crystal	symmetry	system	functional	calculated min. direct gap [eV]	measured
InGaN2	P3m1	-	rSCAN	0.704	In0.5Ga0.5N (alloy, wurtzite, P63mc): band gap = 1.75 eV (film, 295 K, optical absorption)
Al4Sb3As	R3m	-	PBE0	1.752	-
diamond (C)	-	+2% (001) biaxial strain	HSE06@PBE	6.375	unstrained C (diamond, Fd-3m): smallest direct gap = 7.3 eV (Γ25'v to Γ15c)
rhombohedral BaTiO3	R3m	+1.5% (0001) biaxial strain	hybrid DFT (HSE06)	4.239	unstrained BaTiO3 (tetragonal, P4mm): smallest direct gap = 3.05 eV (single crystal, 298 K, from k^2 extrapolation, optical absorption edge)
tetragonal PtS	-	-	GW (G0W0 from PBEsol)	1.329	optical gap = 0.8 eV (300 K, direct)
vacancy-ordered double perovskite Rb2TiCl6	Fm-3m	-	DFT (PBE)	2.168	-
O3-LiCoO2	-	-	mBJ	3.964	-
cubic SrF2	Fm-3m	-	HSE06@PBE	9.175	-
CdZnSSe	P3m1	in the unit cell of HgZnSSe	DFT (PBEsol)	0.530	Cd0.5Zn0.5S0.5Se0.5 (wurtzite, P63mc): band gap = 2.45 eV (film, 300 K, optical transmission)
zinc-blende GaP	-	-0.75% (001) biaxial strain	GW (G0W0 from PBEsol)	2.780	unstrained GaP (F-43m): smallest direct gap = 2.74 eV (gap at the Γ point)
GaAlN2	P3m1	-	HSE06@PBE	4.198	-
BaTiF6	R-3m	-	DFT (PBEsol)	4.588	-
antifluorite Li2O	-	under +0.75% shear between [001] and [110]	DFT (PBE)	5.243	-
TiSiC2	P-4m2	-2% (110) biaxial strain	GW (G0W0 from PBE)	0.772	-
rock-salt SrTe	Fm-3m	-	GW (G0W0 from LDA)	3.578	smallest direct gap = 3.6 eV (optical spectroscopy)
rock-salt NaF	Fm-3m	at 4.5 GPa	B3LYP	9.155	NaF (Fm-3m) at ambient pressure: band gap = 11.5 eV
InAl3P4	R3m	in the unit cell of InAl3As4	B3LYP	2.523	-
GaBNP	P3m1	+3% biaxial strain in the (0001) plane	DFT (PBEsol)	0.287	-
Li3Sb	Fm-3m	+1.6% uniaxial strain along [110]	HSE06@PBE	3.078	Li3Sb (Fm-3m): smallest direct gap = 3.1 eV (film, optical)
ScY2AlN4	Cmmm	in the unit cell of ScIn2AlN4	PBE0	1.881	-
BN	P-6m2	-3% biaxial strain in the (0001) plane, other dimensions held	DFT (LDA)	4.606	BN (hexagonal (h-BN), P63/mmc): smallest direct gap = 6.45 eV (film, doped, 300 K, photocurrent excitation spectroscopy)
antifluorite Mg2C	-	-	PBE+D3(BJ)	1.641	-
rock-salt SrS	Fm-3m	uniaxially strained by -1% along [001]	GW (G0W0 from PBE)	4.364	unstrained SrS (NaCl type, Fm-3m): smallest direct gap = 4.83 eV (single crystal, 2 K, direct gap at X point)
ScInN2	R3m	+1.5% uniaxial strain along [11-20]	DFT (r2SCAN)	1.684	-